Calculated properties

| Compound | Symmetry | System | Theory | Volume per atom [A^3/atom] | experiment |
|---|---|---|---|---|---|
| CClN | Pmmn | at 3 GPa | PET-OMAD-S+D3(BJ) (machine-learned potential) | 15.4 | CClN (Pmmn) at ambient pressure: volume = 21.63 Å³/atom (diffraction) |